1. In$_4$Se$_3$S (P3m1), neutral Se antisite on the S site (Se$_{S}$), supercell size: 32 atoms: PBE+D3 calculated largest energy gap near the Fermi level 0.425 eV, calculated HOMO-LUMO energy gap ΔE$_{HL}$ 0.425 eV
2. 1T-tin disulfide, Ga replacing Sn (Ga$_{Sn}$), 11.1% Ga doping, +1.6% biaxial strain in the (0001) plane: r2SCAN+rVV10 calculated largest energy gap near the Fermi level 1.282 eV, calculated HOMO-LUMO energy gap ΔE$_{HL}$ 0.000 eV [experiment: SnS2 (P-3m1): band gap 2.1 eV (n-type)]
3. MgCd4Te5 (I-4m2), Sb substituting for Te (site 2 of 3), 20% Sb: GGA-PBEsol calculated largest energy gap near the Fermi level 0.516 eV, calculated HOMO-LUMO energy gap ΔE$_{HL}$ 0.000 eV
4. Cd3HgTe4 (Pm), neutral Cd-on-Hg antisite, 32-atom cell: PBE0@PBE calculated largest energy gap near the Fermi level 1.964 eV, calculated HOMO-LUMO energy gap ΔE$_{HL}$ 1.964 eV [experiment: Cd0.75Hg0.25Te (alloy, F-43m): optical gap 1.03 eV (film, electrodeposited, annealed at 300 C, optical absorption)]
5. scheelite-type hafnium germanate, Sc replacing Hf (Sc$_{Hf}$), 1/4 substitution: r²SCAN calculated largest energy gap near the Fermi level 4.870 eV, calculated HOMO-LUMO energy gap ΔE$_{HL}$ 0.000 eV
6. gallium phosphate (I$\bar{4}$), As replacing P (As$_{P}$), 1/5 substitution: GLLB-SC calculated largest energy gap near the Fermi level 7.293 eV, calculated HOMO-LUMO energy gap ΔE$_{HL}$ 7.293 eV [experiment: undoped GaPO4 (P3121): band gap 7.1 eV]
7. silver orthovanadate (P$\bar{1}$), Pb replacing Ag (Pb$_{Ag}$) (4-fold site), 1/12 substitution: DFT-LDA calculated largest energy gap near the Fermi level 0.343 eV, calculated HOMO-LUMO energy gap ΔE$_{HL}$ 0.000 eV
8. Mg$_4$GeSiO$_8$ (I$\bar{4}$), neutral O vacancy (V$_{O}$) (next to 1 Si), supercell size: 28 atoms: HSE06@PBE calculated largest energy gap near the Fermi level 3.678 eV, calculated HOMO-LUMO energy gap ΔE$_{HL}$ 3.678 eV